DFT results

HfMoTe4, 2D sheet, isotropic in-plane strain of -0.8%; DFT-LDA; calculated VBM–CBM gap 0.0 eV
rhombohedral AlInO3 (R3c), -1.5% uniaxial deformation along [11-20]; HSE06@PBE; calculated VBM–CBM gap 4.3 eV
orthorhombic hydrogen (Cmmm), applied [010]–[100] shear of +1.5%; GW (G0W0 from LDA); calculated VBM–CBM gap 14.1 eV [experiment: unstrained H2 (P63/mmc): band gap = 14.5 eV (vacuum-ultraviolet absorption)]
zinc blende gallium antimonide (F-43m); DFT-LDA (remark: doubtful: so small a gap may close between the k-points); calculated VBM–CBM gap 0.1 eV [experiment: band gap = 0.72 eV (cubic, 300 K)]